Computed values

## hexagonal LaZnAl (space group P-6m2, hexagonal)
GGA-PBEsol results
product of resistivity and electron mean free path in the ab plane: 18.30 10⁻¹⁶ Ω m²
c-axis resistivity–mean free path product: 10.54 10⁻¹⁶ Ω m²

## Tl3ClBr2 (space group Immm)
GGA-PBEsol results
calculated minimum direct band gap: 1.905 eV

## delafossite LaCuO2 (space group R-3m, rhombohedral)
DFT-LDA results
remark: without LO-TO splitting
top zone-centre optical mode: 675 1/cm
expt.: highest zone-centre phonon = 652 cm⁻¹ (3-layer polytype, powder, Raman)

## rhombohedral Bi3ScSe3Te3 (space group R3m, rhombohedral)
rVV10 results
formation enthalpy: -0.53 eV atom⁻¹

## rhombohedral EuIrCuZn (space group R3m, rhombohedral)
r2SCAN meta-GGA results
formation enthalpy: -0.31 eV atom⁻¹

## Ag8Al (space group I4/mmm), -3% biaxial strain in the (110) plane
HSE06 hybrid DFT results
mean atomic volume: 17.1 Å^3/atom

## cubic ordered Zr0.5Hf0.5Zn2 (space group F-43m, cubic)
r2SCAN meta-GGA results
mean atomic volume: 16.3 Å^3/atom

## cubic Ba2TiMnO6 (space group Fm-3m, cubic), lattice parameters set to Ba2ZrMnO6 values
HSE06 hybrid DFT results
lowest zone-center optical phonon frequency (negative if imaginary): -332.6 1/cm